| Formula | Space group | System | Theory | Remark | Result | expt. |
|---|---|---|---|---|---|---|
| TaSSe | R3m | - | PBE+D3(BJ) | - | density of electronic states g(E) within roughly 0.2 eV on either side of the Fermi level 0.742 states/eV per atom; Fermi-surface average of v$_{F}$ 2.795 10⁵ m/s | - |
| HfZrGeSiO8 | I-4 | - | GGA-PBEsol | doubtful | m$_{h}$* (harmonic average over directions) 1.450 m_0 | - |
| WHf2TiO8 | C222 | - | GGA-PBEsol | - | enthalpy of formation -3.00 eV per atom | - |
| Janus SnSSe | - | neutral S vacancy, 27-atom cell | HSE06@PBE | - | computed widest band gap in the vicinity of the Fermi level 0.856 eV; computed occupied-unoccupied gap 0.856 eV | SnSSe (alloy, P-3m1): band gap 1.59 eV (nanostructure, diffuse reflectance) |
| NbSeTe | P6$_{3}$mc | - | PBE+D3(BJ) | - | density of electronic states g(E) within roughly 0.2 eV on either side of the Fermi level 0.998 states/eV per atom | - |
| Si$_{5}$C (100) | Imm2 | 5.3 Å film | GGA-PBEsol | - | surface energy 1.52 J/m^2 | - |
| hcp lead | - | - | PET-OMat-S (machine-learned potential) | - | mean atomic volume 32.4 Å³/atom | volume 29.31 Å³/atom (diffraction) |
| InGa$_{2}$N$_{3}$ | P3m1 | neutral In-on-Ga antisite (site 4 of 4), 36-atom cell | GGA-PBEsol | - | average outward movement of the atoms coordinating the defect site 0.160 Å; largest host-atom relaxation distance 0.171 Å | - |